Sr₃ScTa₂O₉ (P3̄m1, #164) was studied in r2SCAN meta-GGA, where its calculated band gap with SOC equals 0.00 eV.
SrTaO₃ (P4/mbm, #127) was studied in HSE06 hybrid DFT, where its calculated band gap with SOC equals 0.00 eV.
Within HSE06 hybrid DFT, TlMo3Se3 (P63/m) is found to have a calculated band gap with SOC of 0.00 eV. Experiment gives TlMo3Se3 (P63/m) a band gap of 0 eV (a metal, no gap).
BiCrSe2 (P21/m) was studied in r2SCAN+rVV10, where its calculated band gap with SOC equals 0.00 eV.
Within r2SCAN+rVV10, CoSc6Te5 (C2/m) is found to have a calculated band gap with SOC of 0.00 eV.
Ti₅GaSn₃ (P6₃/mcm, #193) was studied in r2SCAN meta-GGA, where its calculated band gap with SOC equals 0.00 eV.
NbAu₈ (I4/mmm, #139) was studied in r2SCAN meta-GGA, where its calculated band gap with SOC equals 0.00 eV.
Within r2SCAN meta-GGA, HfTiSb (P4/nmm, #129) is found to have a calculated band gap with SOC of 0.00 eV.
Within r2SCAN meta-GGA, Na3Np2HfS6 (C2/m) is found to have a calculated band gap with SOC of 0.00 eV.
Y₅Ir₂Au (I4/mcm, #140) was studied in r2SCAN meta-GGA, where its calculated band gap with SOC equals 0.00 eV.
Ba₂SnGeSe₅ (Cmc2₁, #36) was studied in HSE06 hybrid DFT, where its calculated band gap with SOC equals 0.00 eV.
Ca2Pt3CuSb4 (P-4m2) was studied in r2SCAN meta-GGA, where its calculated band gap with SOC equals 0.00 eV.
Within HSE06 hybrid DFT, Bi₃PdO₇ (C222₁, #20) is found to have a calculated band gap with SOC of 0.00 eV.
Re2SbO6 (C2/c) was studied in HSE06 hybrid DFT, where its calculated band gap with SOC equals 0.00 eV.
Ti₆AgSb₂ (P6̄2m, #189) was studied in r2SCAN meta-GGA, where its calculated band gap with SOC equals 0.00 eV.
La₅Ga₂Bi (I4/mcm, #140) was studied in r2SCAN meta-GGA, where its calculated band gap with SOC equals 0.00 eV.
Within r2SCAN meta-GGA, Cu₆AmO₈Cl (Fm3̄m, #225) is found to have a calculated band gap with SOC of 0.00 eV.
Within r2SCAN meta-GGA, PbPa₂F₁₁ (Ibam, #72) is found to have a calculated band gap with SOC of 0.00 eV.
La₃Ir (Pnma, #62) was studied in r2SCAN meta-GGA, where its calculated band gap with SOC equals 0.00 eV.
CsPo₂O₆ (Fd3̄m, #227) was studied in r2SCAN meta-GGA, where its calculated band gap with SOC equals 0.00 eV.
Within r2SCAN meta-GGA, Pu₅Ru₃ (I4/mcm, #140) is found to have a calculated band gap with SOC of 0.00 eV.
YSc₂HfAs₄ (P2/m, #10) was studied in r2SCAN meta-GGA, where its calculated band gap with SOC equals 0.00 eV.
Within HSE06 hybrid DFT, La₅BiTe₅ (C2/m, #12) is found to have a calculated band gap with SOC of 0.00 eV.
W7MoSe16 (P-6m2) was studied in HSE06 hybrid DFT, where its calculated band gap with SOC equals 1.39 eV.